DFT results

With DFT-r2SCAN, we obtain for IrNi4Ag (P3m1) a S-wave velocity of the polycrystalline material of 2.440 km/s and a Debye temperature from elastic constants of 350.1 K.
Calculations on monoclinic LiH$_{4}$PCO$_{3}$ (P2$_{1}$/c, #14) (+1.2% [010] uniaxial strain) with HSE06+D3(BJ) yield a cell volume per atom of 10 Å³ per atom. As measured, unstrained LiH4PCO3 (P21/c) has a volume of 9.95 Å³/atom (85 K, diffraction).
Calculations on monoclinic Au$_{2}$Li$_{2}$SeS (C2/m, #12) (biaxially strained by +0.5% in the (010) plane) with DFT-PBEsol yield an elastic strain energy of 0.107 meV per atom and an average in-plane normal stress (+ tensile, − compressive) of 0.184 GPa.
With r²SCAN+D3(BJ), we obtain for Cu2AsCl (P3m1) (at 3 GPa) an electronic density of states near the Fermi level (within about 0.2 eV) of 0.359 states/eV per atom and a ⟨v$_{F}$⟩ of 5.156 10⁵ m/s.
With DFT-r2SCAN, we obtain for trigonal Mo$_{2}$InCsO$_{8}$ (P$\bar{3}$m1, #164) (-2.4% [11$\bar{2}$0] uniaxial strain) an elastic strain energy of 2.309 meV per atom and an axial stress under uniaxial loading (tensile positive) of -1.424 GPa.
With DFT-r2SCAN, we obtain for IrAg (Pm-3m) a density of 16.03 g/cc, an average nearest-neighbor distance of 2.723 Å, a lattice constant a of 3.144 Å and a mean distance d$_{avg}$ of the 8 nearest atoms from the Ag site of 2.723 Å.
With WC, we obtain for orthorhombic chromia (Cr$_{2}$O$_{3}$) (Immm, #71) (uud state) a net spin moment of 0.4 Bohr magnetons per atom.
With DFT-r2SCAN, we obtain for La4Ag3Au (P4/mmm) (at 4 GPa) a lattice constant a of 3.733 Å, a lattice parameter c of 14.88 Å, a density of 8.621 g/cc, an average nearest-neighbor distance of 3.212 Å, a minimum first-shell distance around Au of 3.197 Å and a maximum distance from Au to its first-shell neighbors of 3.197 Å.
Calculations on orthorhombic MnKFrF$_{5}$ (Pmmm, #47) ([001]–[100] shear strain: +3.6%) with DFT-PBEsol (remark: doubtful) yield an orientationally averaged effective hole mass (harmonic average) of 2.080 m0.
Calculations on tetragonal CoNaC$_{4}$O$_{4}$ (I$\bar{4}$m2, #119) with DFT-r2SCAN (remark: doubtful) yield a m$_{e}$* of 2.31 m0.
With GFN1-xTB (tight binding), we obtain for rhombohedral B$_{5}$SbAs$_{4}$ (R3m, #160) a m$_{e}$* of 0.33 m0.
With TM, we obtain for tetragonal Ag$_{2}$CoSc$_{3}$ (P4/mmm, #123) (at the lattice parameters of Sc$_{3}$CoCu$_{2}$) an electronic density of states near the Fermi level (within about 0.2 eV) of 0.797 states/eV per atom.
With rVV10, we obtain for trigonal SnHgSeTe (P3m1, #156) a ΔE$_{f}$ of -0.1 eV/atom.
Calculations on cubic MgBa$_{2}$SO$_{6}$ (Fm$\bar{3}$m, #225) with DFT-PBEsol yield a bulk modulus K of 138 GPa.
With r²SCAN-L, we obtain for rhombohedral In$_{2}$LaNaI$_{6}$ (R3, #146) (-3% [0001] uniaxial strain) a calculated band-gap energy of 2.6 eV.
Calculations on rhombohedral InLi$_{2}$AgF$_{6}$ (R3, #146) with SevenNet-0 (machine-learned potential) yield a Voigt–Reuss–Hill shear modulus of 8.01 GPa, a Hill-averaged Young's modulus of 21.61 GPa, a C11 of 48.87 GPa, a C12 of 22.90 GPa, a C13 of 9.04 GPa and a C33 of 40.40 GPa.
With DFT (LDA), we obtain for trigonal Ge$_{4}$Si$_{7}$C (P3m1, #156) (biaxially strained by +0.75% in the (0001) plane) an elastic strain energy of 1.343 meV per atom and an average in-plane normal stress (+ tensile, − compressive) of 1.524 GPa.
Calculations on monoclinic lead metastannate (PbSnO$_{3}$) (C2/m, #12) (biaxially strained by -1.5% in the (001) plane) with DFT-HSE06 yield a calculated minimum direct energy gap of 3.007 eV. Experiment gives unstrained PbSnO3 (Fd-3m) a band gap of 2.8 eV (powder, UV-vis diffuse reflectance).
With DFT-r2SCAN, we obtain for beta-silicon carbide (remark: without LO-TO splitting) a highest phonon wavenumber at q = 0 (without LO–TO splitting) of 798 1/cm. When SiC (F-43m) is measured, the highest zone-centre phonon is 797.5 cm⁻¹ (3C (zinc blende), 292 K, FTIR reflectance).
Calculations on C24H20Si (P-421c) (+1% biaxial strain in the (110) plane, other dimensions held) with HSE06+D3 yield a calculated band-gap energy of 5.1 eV.
Calculations on triclinic C$_{12}$H$_{11}$Cl$_{3}$CoN$_{6}$ (P$\bar{1}$, #2) (under an applied pressure of 2 GPa) with PBEsol+SOC yield a net spin moment of 0.1 Bohr magnetons per atom.
With DFT-r2SCAN, we obtain for trigonal GeBi$_{2}$Sb$_{2}$Te$_{7}$ (P$\bar{3}$m1, #164) (-2.25% [11$\bar{2}$0] uniaxial strain) a calculated minimum direct energy gap of 0.248 eV.
Calculations on Mn2GeCl6 (C2/m) with r²SCAN+rVV10 yield an orientationally averaged effective hole mass (harmonic average) of 1.715 m0 and a maximum spin magnetic moment on a single atom of 4.566 μ_B.
Calculations on monoclinic ZnSb$_{2}$SeSCl$_{2}$ (Cm, #8) with r²SCANh yield an onset of the high-absorption region (α ≥ 10/μm) of 2.823 eV, a R(589 nm) of 28.68 %, a n(589 nm) of 3.306, an extinction coefficient κ (λ = 589 nm) of 0.020, a n(193 nm) of 1.732 and an extinction coefficient κ (λ = 193 nm) of 2.120.
With BEEF-vdW, we obtain for rhombohedral lithium ytterbium oxide (LiYbO$_{2}$) (R$\bar{3}$m, #166) a m$_{e}$* of 0.84 m0.
Calculations on Mo2FeB2 (P4/mbm) (+1.6% biaxial strain in the (110) plane) with PBEsol+DMFT yield a largest screened d-shell local moment in the paramagnetic phase of 1.649 μ_B and a max. instantaneous d moment of 2.229 μ_B.
Calculations on Cs2GeCl5Br (I4mm) (+3% uniaxial strain along [001]) with DFT-PBEsol yield a m$_{e}$* of 0.57 m0.
With DFT-r2SCAN, we obtain for monoclinic PtNiCs$_{4}$Se$_{4}$ (Cm, #8) (remark: doubtful: it includes the strain energy of another functional's geometry) a ΔE$_{f}$ of -1.0 eV/atom.
Calculations on hexagonal TaTi$_{5}$ (P$\bar{6}$2m, #189) with DFT-PBEsol yield a cell volume per atom of 17 Å³ per atom.
Calculations on Ti3Ga3Al2 (Pmmm) with DFT-PBEsol yield a cell volume per atom of 15 Å³ per atom.
With DFT-PBEsol, we obtain for monoclinic AlScLu$_{2}$O$_{6}$ (C2/m, #12) (+1.5% [010] uniaxial strain) (remark: without LO-TO splitting) a highest phonon wavenumber at q = 0 (without LO–TO splitting) of 708 1/cm.
Calculations on Ti3Al (P63/mmc) (+1% biaxial strain in the (11-20) plane, other dimensions held) with DFT-r2SCAN yield an elastic strain energy of 2.898 meV per atom and an average in-plane normal stress (+ tensile, − compressive) of 2.764 GPa.